{"compound": "TlAgTe", "space_group": "Pnma", "method": "r2SCAN+rVV10", "density [g/cm³]": 8.79, "energy above competing phases [meV/atom]": -11, "cohesive energy [eV/atom]": 2.92}
{"compound": "β-CdP2", "system": "(110) slab", "method": "DFT (r2SCAN)", "surface energy [J/m²]": 0.66}
{"compound": "BiSb3Te3", "space_group": "R3m", "method": "hybrid DFT (HSE06)", "calculated band gap [eV]": 0.00}
{"compound": "Ca4Se3", "space_group": "Pm-3m", "method": "optB86b-vdW", "energy of formation [eV per atom]": -1.74}
{"compound": "SrAg", "space_group": "Pnma", "system": "(101) slab, slab: large", "method": "DFT (r2SCAN)", "adsorption energy of O by r2SCAN [eV]": -2.62}
{"compound": "GaZr6N3", "space_group": "P2_1/m", "system": "(10-1) slab", "method": "DFT-LDA", "surface energy [J/m²]": 1.99}
{"compound": "Zr3Ni2Zn9", "space_group": "Immm", "method": "DFT (r2SCAN)", "calculated band gap [eV]": 0.00}
{"compound": "Co3Pd5", "space_group": "Cmmm", "method": "DFT (r2SCAN)", "shear modulus [GPa]": 71, "Young's modulus [GPa]": 189}
{"compound": "Mo3N2", "space_group": "R-3m", "method": "DFT (r2SCAN)", "volume [Å³ per atom]": 11.2}
{"compound": "β-Ta2N", "method": "DFT (PBEsol)", "shear modulus [GPa]": 162, "Young's modulus [GPa]": 413, "lab value": "Ta2N (P63/mmc): Young's modulus 400 GPa (film, vacuum annealed at 600 C, on sapphire, nanoindentation)"}
{"compound": "Ag4HgGe2S7", "space_group": "Cc", "method": "DFT (r2SCAN)", "shear modulus [GPa]": 14, "Young's modulus [GPa]": 39}
{"compound": "Pt7Sn8TcS8", "space_group": "P1", "method": "r2SCANh", "largest atomic moment [μB]": 1.88, "magnetisation [T]": 0.00}
{"compound": "Heusler Co2TiGe", "method": "DFT (r2SCAN)", "largest atomic moment [μB]": 1.20, "magnetisation [T]": 0.48, "size of the spin polarisation at Fermi level [%]": 100, "lead of parallel spins over the best other order [meV per magnetic atom]": 140, "lab value": "net moment 0.497 μB/atom (roughly, at 2 K, by SQUID magnetometry, on a polycrystal)"}
{"compound": "Gd2Ni2Al", "space_group": "Immm", "method": "DFT (r2SCAN)", "density [g/cm³]": 8.05, "energy above competing phases [meV/atom]": -7, "cohesive energy [eV/atom]": 4.65, "states at Fermi level [per eV per atom]": 0.71}
{"compound": "Gd2Co2Al", "space_group": "Immm", "method": "DFT (r2SCAN)", "net moment [μB per atom]": 2.60}
{"compound": "AgCdGaTe3", "space_group": "I-42d", "system": "Zn dopant on a Ga site", "method": "the study of a defect in HSE06 (with r2SCAN's lattice and size correction)", "defect's acceptor level by HSE06, above the valence-band top [eV]": 0.05, "defect's deepest level by HSE06, from the nearer band edge [eV]": 0.05}
{"compound": "SrGe26Te27", "space_group": "Fm-3m", "method": "HSEsol", "density [g/cm³]": 6.40, "energy above competing phases [meV/atom]": 46}
{"compound": "Ba2Sb2O5", "space_group": "Pnma", "method": "DFT (r2SCAN)", "density [g/cm³]": 5.28, "energy above competing phases [meV/atom]": -38, "cohesive energy [eV/atom]": 4.87}
{"compound": "CaNiGe3", "space_group": "I4mm", "method": "DFT (r2SCAN)", "mean energy of a set of vacancies [eV]": 1.18}
{"compound": "Cr3N", "space_group": "P6_322", "method": "DFT (PBEsol)", "volume [Å³ per atom]": 9.9}
{"compound": "CaFe2O4-type BaEr2O4", "system": "(001) slab", "method": "DFT (r2SCAN)", "remark": "about 1.8 eV less on a face of like energy; 4f levels left out", "semilocal electron affinity [eV]": 1.26, "semilocal ionisation energy [eV]": 5.11}
{"compound": "RuAsSe", "space_group": "P21/c", "method": "DFT (r2SCAN)", "energy of formation [eV per atom]": -0.49}
{"compound": "TlAuCl4", "space_group": "C2/c", "method": "hybrid DFT (HSE06)", "calculated band gap [eV]": 2.46}
{"compound": "NaBaAlH6", "space_group": "P2_1/c", "method": "r2SCAN+U ΔSCF, scaled to measurement", "remark": "in a strongly distorted host", "estimated energy of Ce³⁺'s lowest 4f-5d absorption [eV]": 3.25}
{"compound": "LaPd3Pt2", "space_group": "Cmmm", "system": "(131) slab", "method": "DFT-LDA", "work function [eV]": 4.80}
{"compound": "Y7WSi8O28", "space_group": "P1", "method": "r2SCAN0", "remark": "the magnetic order is undecided", "largest atomic moment [μB]": 1.53, "magnetisation [T]": 0.06}
{"compound": "TaZn3", "space_group": "Pm-3m", "system": "(311) slab", "method": "DFT (PBEsol)", "surface energy [J/m²]": 2.31}
{"compound": "Ca3Tl5", "space_group": "Cmcm", "method": "r2SCAN+rVV10", "shear modulus [GPa]": 15, "Young's modulus [GPa]": 40}
{"compound": "GaAlP2", "space_group": "P-4m2", "system": "(100) slab", "method": "HSE06, as a correction to r2SCAN+rVV10", "ionisation energy by HSE06 [eV]": 5.96, "electron affinity by HSE06 [eV]": 3.73}
{"compound": "Mg3RuO6", "space_group": "R-3", "system": "double counting: following, kelvin: 600", "method": "r2SCAN+DMFT at 600 K", "magnetic ions' share of the states at the poorer edge of the gap by DMFT, taken as 0 if there is no gap or a wide band sets it [%]": 0.00}
{"compound": "alpha-La2S3", "method": "HSE06+D3", "energy of formation [eV per atom]": -2.55, "lab value": "formation enthalpy -1287 kJ/mol (orthorhombic)"}
{"compound": "CuCd2GaS4", "space_group": "I-4", "method": "DFT (r2SCAN)", "bulk modulus [GPa]": 71}